HSE06@PBE gives monoclinic Hf₂S₃O (space group P2₁) a computed smallest valence-to-conduction band gap at the same k-point of 2.592 eV. HSE06 hybrid DFT gives ScAlO3 (space group R3) (-1.5% biaxial strain in the (0001) plane) a computed band-gap energy of 6.4 eV. DFT (PBEsol) predicts that trigonal InAl₂Sb₂As (space group P3m1) (remark: doubtful: the gap is so narrow that the bands may be inverted) has a hole effective mass m_h* harmonically averaged over directions of 0.085 m_e. DFT-LDA predicts that Sr2CoO2Br2 (space group I4/mmm) has a net magnetization of 0.3 μ_B/atom. DFT (PBEsol) predicts that cubic Mn₃Ni₂Si (space group Fd3̄m) (under biaxial strain of +1.5% in the (001) plane) has a N(E) within ~0.4 eV of E_F of 0.728 states/eV per atom, a spin polarisation near the Fermi level of -23.10 %, a largest local magnetic moment (spin contribution) of 3.288 μ_B, a total energy per atom referenced to zero strain of 4.816 meV/atom and an avg. in-plane stress (+ = tension) of 4.387 GPa. DFT (PBE) predicts that CsCl-type GaRu has a N(E) within ~0.2 eV of E_F of 0.893 states/eV per atom and an avg. Fermi velocity v_F of 4.786 10⁵ m/s. DFT-LDA gives full-Heusler FeCo₂In (pressure: 9 GPa) (remark: doubtful) a N(E) within ~0.2 eV of E_F of 0.322 states/eV per atom and a spin polarisation near the Fermi level of 22.30 %. optB88-vdW gives monoclinic WTaSeTe₃ (space group Pm) a ΔE_f of -0.3 eV atom⁻¹. DFT (PBE) predicts that rhombohedral ordered KCl₀.₅Br₀.₅ (space group R3̄m) (in the unit cell of Tl₂ClBr) has a computed smallest valence-to-conduction band gap at the same k-point of 4.606 eV. DFT (PBE) predicts that ThCr2Si2-type KNi₂Se₂ (space group I4/mmm) (pressure: 1.5 GPa) has a N(E) within ~0.2 eV of E_F of 1.137 states/eV per atom. rVV10 predicts that Ru11Rh (space group Pmm2) has a N(E) within ~0.4 eV of E_F of 0.936 states/eV per atom. GFN1-xTB (tight binding) gives rhombohedral CSi₅N₈ (space group R3̄m) a lowest zone-center optical phonon frequency (negative if imaginary) of -699.4 cm⁻¹. r2SCAN meta-GGA gives PtNi3Ge2Si2 (space group P4mm) a N(E) within ~0.2 eV of E_F of 0.309 states/eV per atom. DFT-LDA gives tetragonal Ba₂SbVO₆ (space group P4/mmm) (remark: doubtful: it includes the strain energy of another functional's geometry) a ΔE_f of -2.7 eV atom⁻¹. DFT (PBEsol) predicts that ilmenite-type silver bismuthate (under biaxial strain of -0.8% in the (0001) plane) has a lattice parameter a of 5.657 angstrom, a unit-cell edge length c of 15.56 angstrom, a ρ of 8.427 g/cm^3, an average nearest-neighbor distance ⟨d_NN⟩ of 2.167 angstrom, a min. Bi–1NN distance of 2.135 angstrom and a d_max from Bi to its first coordination shell of 2.192 angstrom. When unstrained AgBiO3 (ilmenite-type, R-3) is measured, a = 5.641, c = 16.118 Å (296 K, neutron powder diffraction) and the density is 8.18 g/cm³ (296 K, from unit cell, neutron powder diffraction). DFT (PBE) gives trigonal ordered CuIn₀.₅Al₀.₅O₂ (space group P3̄m1) a polycrystalline shear modulus in the Voigt-Reuss-Hill approximation of 46.39 GPa, a VRH-averaged elastic modulus E of 125.1 GPa, a c11 of 183.9 GPa, a c12 of 80.94 GPa and a c13 of 96.64 GPa. DFT (PBE) predicts that hexagonal Cu₂OSe (space group P6̄m2) (pressure: 6 GPa) has a lattice parameter a of 3.755 angstrom, a unit-cell edge length c of 14.82 angstrom, a ρ of 6.112 g/cm^3 and an average nearest-neighbor distance ⟨d_NN⟩ of 2.022 angstrom. LDA (VWN) predicts that cubic HgSe₂ (space group Pa3̄) has a computed band-gap energy of 0.0 eV. rev-vdW-DF2 gives tetragonal BFO (under biaxial strain of -1.6% in the (001) plane) an atomic volume of 13 Å3/atom. Experimentally, unstrained BiFeO3 (R3c) has a volume of 12.47 Å³/atom (295 K, diffraction). DFT (PBEsol) predicts that rhombohedral SrHfO₃ (strontium hafnium oxide) (space group R3m) (pressure: 10 GPa) has a lattice parameter a of 5.720 angstrom, a unit-cell edge length c of 7.006 angstrom, a ρ of 7.881 g/cm^3, an average nearest-neighbor distance ⟨d_NN⟩ of 2.185 angstrom and a shortest Hf nearest-neighbor distance of 2.020 angstrom. Experiment gives SrHfO3 (orthorhombic perovskite, Pnma) at ambient pressure a density of 7.6 g/cm³. DFT-LDA gives hexagonal SbB₂As₃ (space group P6̄m2) (under biaxial strain of +2% in the (0001) plane) a N(E) within ~0.4 eV of E_F of 0.146 states/eV per atom, a total energy per atom referenced to zero strain of 14.52 meV/atom and an avg. in-plane stress (+ = tension) of 5.425 GPa. DFT (PBE) predicts that hexagonal FePd (iron palladium) (space group P6₃/mmc) has a lattice parameter a of 2.719 angstrom, a unit-cell edge length c of 8.694 angstrom, a ρ of 9.680 g/cm^3 and an average nearest-neighbor distance ⟨d_NN⟩ of 2.681 angstrom. SevenNet-l3i5 (machine-learned potential) predicts that triclinic YGaAl₆O₁₂ (space group P1) has a ΔE_f of -2.9 eV atom⁻¹. DFT-LDA predicts that tetragonal Cs₂PbSnBr₆ (space group P4/m) (pressure: 4 GPa) has an atomic volume of 32 Å3/atom. r2SCAN meta-GGA predicts that rhombohedral CoNi₃Si₄ (space group R3) has a N(E) within ~0.2 eV of E_F of 0.260 states/eV per atom. DFT-LDA predicts that orthorhombic ordered SnS₀.₂₅Se₀.₅Te₀.₂₅ (space group Pmm2) (under biaxial strain of -2% in the (001) plane) has a total energy per atom referenced to zero strain of 7.808 meV/atom and an avg. in-plane stress (+ = tension) of -2.389 GPa. DFT (PBEsol) predicts that cuprite-type argentous oxide has an atomic volume of 17 Å3/atom. Measurements on it find a volume of 17.50 Å³/atom (diffraction). PW91 gives monoclinic ordered MoSi₀.₅Ge₁.₅ (space group Pm) (pressure: 15 GPa) a computed band-gap energy of 0.0 eV. LDA+U gives rhombohedral ScBi₂FeO₆ (space group R3) (+2.25% equibiaxial strain in (0001), other strain components zero) (remark: not the ground state) a net magnetization of 0.5 μ_B/atom. DFT (PBEsol) gives cubic potassium silicofluoride (space group Fm3̄m) a computed band-gap energy of 7.1 eV. When it is measured, the optical gap is 9.6 eV (powder, 7.3 K, exciton peak in synchrotron VUV luminescence excitation spectrum). vdW-DF-cx predicts that tetragonal Cd₂HfPbO₆ (space group I4/m) (remark: doubtful: it includes the strain energy of another functional's geometry) has a ΔE_f of -1.7 eV atom⁻¹. DFT (PBE) predicts that Ag3AsSe3 (space group R3c) (-1% biaxial strain in the (0001) plane) has an out-of-plane strain normal to (0001) of 2.044 %.